cubic RuFeCoGa (F-43m, cubic) | DFT-r2SCAN | net magnetic moment 1.19 μB/atom
B2 TiPt | WC | volume 15.6 Å³/atom; vs experimental value: volume = 16.26 Å³/atom (diffraction)
rhombohedral CaLa₂GeO₆ (R-3, rhombohedral) | MACE-MPA-0 (machine-learned potential) | formation energy -3.01 eV/atom
rhombohedral KSmO₂ (R-3m, rhombohedral), ε = +2.25% along [11-20], all other strain components zero | DFT-PBEsol | net magnetic moment 1.25 μB/atom
orthorhombic Sr₂CaMgCl₈ (Pmmm, orthorhombic) | DFT-r2SCAN | calculated band gap 5.23 eV
orthorhombic LiAu₄ (Immm, orthorhombic) | MS0 | density of states within about 0.2 eV of the Fermi level 0.280 states/eV per atom
trigonal BaRhAsO₆ (P-31c, trigonal) | DFT-PBEsol | net magnetic moment 0.22 μB/atom
Ag2CdSiSe2Te2 (Fmm2), -1% biaxial strain in the (001) plane | DFT-HSE06 | lattice constant a 8.394 Å | lattice constant b 8.660 Å | lattice constant c 12.56 Å | density 5.599 g/cm³ | mean distance to the nearest neighbour 2.497 Å | shortest distance from Se to its first shell of neighbours 2.299 Å
Ge2Si7C (Imm2) | DFT-PBEsol | elastic Debye temperature 543.1 K
hexagonal Ti₄Ni₃ (P6/mmm, hexagonal) | DFT-PBEsol | density of states within about 0.2 eV of the Fermi level 0.990 states/eV per atom | shear modulus (Hill average) 84.93 GPa | Young's modulus (Hill average) 218.3 GPa | elastic constant C11 326.4 GPa | elastic constant C12 102.5 GPa | elastic constant C13 97.66 GPa
trigonal BaBiSbO₆ (P312, trigonal) | DFT-HSE06 | formation energy -1.67 eV/atom
In3Al3As4Sb2 (Cm) | PET-OMAD-S (machine-learned potential) | lowest optical phonon at the zone centre (negative if imaginary) 34.29 cm⁻¹
CrCo8 (I4/mmm) | PET-OMat-S (machine-learned potential) | lowest optical phonon at the zone centre (negative if imaginary) 169.3 cm⁻¹
cubic CaIn₃ (Pm-3m, cubic) | MACE-MPA-0 (machine-learned potential) | volume 26.5 Å³/atom
tetragonal Mn₂InAl (P4/mmm, tetragonal) | DFT-PBEsol (remark: doubtful: the cells may differ in a second way, such as a distortion that only some of them made, so their differences needn't come from the stated change) | net magnetic moment 1.21 μB/atom
Ba2CuO3 (Immm) | PET-OMat-S (machine-learned potential) | volume 17.6 Å³/atom